First-principles data

| Compound | Symmetry | Case | Functional | Remark | Result | measured |
|---|---|---|---|---|---|---|
| wurtzite-derived Mg₂PN₃ | - | As atom occupying a P lattice site, As doping level: 8.33% | HSE06 | - | lattice constant a 9.732 Å; lattice constant b 5.654 Å; lattice constant c 4.732 Å; mean distance from the doped site to its 4 nearest neighbours 1.773 Å; change in volume per atom 0.966 % | - |
| Co₃Ni₃GeSi₅ | Pmm2 | - | PBEsol+DMFT | - | largest lasting moment of a d shell in the paramagnet 0.323 μB; largest instantaneous moment of a d shell 1.367 μB; mass enhancement of the quasiparticles 1.583 | - |
| PtNi4CuAl4 | Amm2 | - | PBEsol | - | lowest optical phonon at the zone centre (negative if imaginary) 86.92 cm⁻¹ | - |
| Zr₄GeC₂As | - | (112̄0)-oriented slab, about 8 Å thick, with scandium in place of the outermost zirconium | HSE06 | - | calculated band gap 0.00 eV | - |
| La₂PtPd₂(001) | Immm | film thickness 12.1 Å | rev-vdW-DF2 | - | work function 2.64 eV | - |
| Zn₂SiF₈ | C2/m | - | AM05 | doubtful | hole mass (harmonic mean over directions) 3.123 m_e | - |
| Zr₂SiGeO₈ | I4̄m2 | - | r2SCAN | - | elastic constant C44 97.79 GPa; Poisson's ratio (Hill average) 0.305; longitudinal speed of sound in a polycrystal 8.368 km/s; transverse speed of sound in a polycrystal 4.429 km/s; elastic Debye temperature 655.1 K | - |
| Ti₂NiAl₃ | P6₃/mmc | - | SevenNet-0 (machine-learned potential) | - | volume 14.9 Å³/atom | - |
| Tl₃In₂I₅(110) | C2/m | film thickness 9.2 Å | MS-B86bl | - | electron affinity 2.67 eV | - |
| VPd(001) | P4/nmm | film thickness 5.9 Å | r2SCAN | - | surface energy 1.73 J/m2 | - |
| tetragonal KN3 | I4/mcm | - | HSE06 | - | elastic constant C44 8.94 GPa; Poisson's ratio (Hill average) 0.253; longitudinal speed of sound in a polycrystal 4.340 km/s; transverse speed of sound in a polycrystal 2.497 km/s; elastic Debye temperature 321.2 K | C44 8.8 GPa (ultrasonic) |
| PH4I | P4/nmm | Si substituting for P, 1 in 8 | rVV10 | doubtful: the moment doesn't fit the electron count, so bands are partly filled on this k-mesh | net spin moment of the cell 0.849 μB; largest spin moment on one atom 0.074 μB | - |
| ZrMnIrSi | F4̄3m | - | PBEsol+DMFT | - | calculated band gap 0.34 eV | - |
| MgZnTi₂O₆ | R3 | - | HSE06 | - | calculated band gap 5.01 eV | - |
| Y4Ag4Se3STe4 | Pm | - | PBEsol | doubtful | mean electron effective mass 0.63 m_e | - |
| hcp Au(112̄0) | - | film thickness 7.1 Å | SevenNet-0 (machine-learned potential) | - | surface energy 0.84 J/m2 | Au (Fm-3m): mean surface energy 1.39 J/m² (polycrystal) |
| LiAs | P2₁/c | neutral As vacancy defect (site 1 of 2), supercell size: 32 atoms | SG4 | - | calculated gap between filled and empty levels 0.000 eV | - |
| IrSn2 | Fm-3m | (311) surface, 5.7 Å film | WC | - | density of states within about 0.2 eV of the Fermi level 0.583 states/eV per atom | - |
| post-perovskite NaZnF₃ | - | neutral H interstitial defect, supercell size: 30 atoms | mBJ | - | largest spin moment on one atom 0.331 μB | - |
| SrAl₄O₇ | C2/c | Zr atom occupying an Al lattice site (site 1 of 2), sublattice concentration 1/8 | r²SCAN+rVV10 | doubtful: differences from other cells or methods may come from unequal k-meshes, smearings or other settings | largest spin moment on one atom 0.266 μB | - |
| CsLi₅Bi₂ | P3m1 | - | HSE06 | - | formation energy -0.56 eV/atom | - |
| trigonal LiNbO₃ | - | La atom occupying a Nb lattice site, sublattice concentration 1/8 | r²SCAN+D3(BJ) | doubtful: it includes the strain energy of another functional's geometry | substitution energy 4.57 eV | - |
| PdPt₃S₈ | C2/m | - | r2SCAN | - | density of states within about 0.4 eV of the Fermi level 0.561 states/eV per atom | - |
| La2C2N4ClF | Pm | - | AM05 | - | mean electron effective mass 2.70 m_e | - |